DFT results

RaSrTh2O6 in Pmn2_1 by r2SCAN => calculated band gap 4.34 eV
BaTiN2 in Cmce by HSE06 => calculated band gap 2.25 eV
Tm(OH)2Cl in P2_1/m by HSE06 (remark: 4f levels left out) => calculated band gap 6.25 eV
Cd2TiGeO6 in R-3 by HSE06 => calculated band gap 4.05 eV
La3Te2I5 in P2_1/m by HSE06 => calculated band gap 1.75 eV
Rb2MgSnS4 in C2 by HSE06 => calculated band gap 3.61 eV
MgS in P6_3/mmc by HSE06 => calculated band gap 4.00 eV
Y2O(PO4)F in Cc by r2SCAN => calculated band gap 5.19 eV
CrVN2 in P4/mmm by r2SCAN => calculated band gap 0.00 eV
Rb2AgTaS4 in I-4 by HSEsol => calculated band gap 2.45 eV
CsCoH8 in I-4m2 by r2SCAN => calculated band gap 3.91 eV
BaMg4SnAs2 in R-3m by HSE06 => calculated band gap 0.50 eV
Rb2BiInF6 in C2/m by HSE06 => calculated band gap 1.89 eV
RaSrSF2 in P4/nmm by HSE06 => calculated band gap 3.82 eV
ordered K0.5Na0.5AuO2 in P2/m by r2SCAN+rVV10 => calculated band gap 1.53 eV
BiScF6 in Fm-3m by PBE => calculated band gap 5.36 eV
gamma-Nb5Si3 by PBE => calculated band gap 0.00 eV [experiment: Nb5Si3 (I4/mcm): band gap 0 eV (metallic, no gap)]
K2Li4Te3 in P4/nmm by DD-r2SCANH with spin-orbit coupling => calculated band gap 3.89 eV
ordered Cs1.5Li1.5As in P-62m by HSE06 => calculated band gap 0.66 eV
Li5Ca3MnN6 in P2_1/m by r2SCAN => calculated band gap 0.63 eV
β-NbON by an optimally tuned hybrid with spin-orbit coupling => calculated band gap 2.47 eV [experiment: NbON (P21/c): optical gap 2.1 eV (at an unstated temperature, on a film)]
Zr2Pt2GaSb in Pmn2_1 by HSE06 => calculated band gap 1.31 eV
BiCu3S3 in R3c by HSE06 => calculated band gap 1.67 eV [experiment: BiCu3S3 (P212121): optical gap 1.4 eV (direct forbidden Tauc fit, optical absorption)]
KMn2AsS in Cmcm by HSE06 => calculated band gap 2.21 eV
SrPb3F8 in R-3m by PBE0 => calculated band gap 6.68 eV
CsY2CuSe4 in Cmcm by HSE06 => calculated band gap 1.74 eV
TlCuTiTe3 in P2_1/m by r2SCAN => calculated band gap 0.16 eV
Na2B3O in Cmcm by r2SCAN+rVV10 => calculated band gap 0.00 eV
Y2Hf2O7 in Cc by r2SCAN => calculated band gap 4.89 eV
CrF2 in Pbcn by r2SCAN+U+rVV10 => calculated band gap 2.01 eV
Y7Te8I5 in Imm2 by r2SCAN+rVV10 => calculated band gap 0.51 eV
TlCdCl3 in Pnma by HSE06 => calculated band gap 4.01 eV